crystal; symmetry; case; functional; computed band gap Eg [eV]; observed
rhombohedral Au2AgZn4; R-3m, rhombohedral; (10-11) face, 7.4 Å thick; HSEsol; 0.00; -
tetragonal Pb4GeTe5; I4, tetragonal; (110) face, 14.2 Å thick; HISS; 1.71; -
orthorhombic Zn3S2Se; Cmc21, orthorhombic; (110) face, 11.3 Å thick; r2SCAN+SOC; 2.81; -
tetragonal InAl4N5; I-4, tetragonal; (100) face, 3.5 Å thick; LDA; 0.44; Al0.8In0.2N (alloy, P63mc): band gap = 4.24 eV (film, along c, 300 K, spectroscopic ellipsometry)
W4S6TeSe; Pm; -; DD-r2SCANH; 1.29; -
roterbärite (CuPdBiSe3); -; (010) face, 11.9 Å thick; optB88-vdW; 0.26; -
monoclinic Rb2Te5; C2/m, monoclinic; (001) face, 10.2 Å thick; GW (G0W0@r2SCAN); 1.88; -
monoclinic HfTeSe4; P2/m, monoclinic; ultrathin sheet, 1L; LDA; 1.03; -
La5GaSe4; I4/m; (100) surface, 14.4 Å film; HSE06; 0.00; -
VMoNi14; Imm2; -; WC; 0.00; -
monoclinic In2PSb; Cm, monoclinic; (010) face, 6.6 Å thick; HISS+SOC; 1.03; -
trigonal Ca2MgAg3; P-3m1, trigonal; (10-10) face, 4.3 Å thick; PBEsol; 0.00; -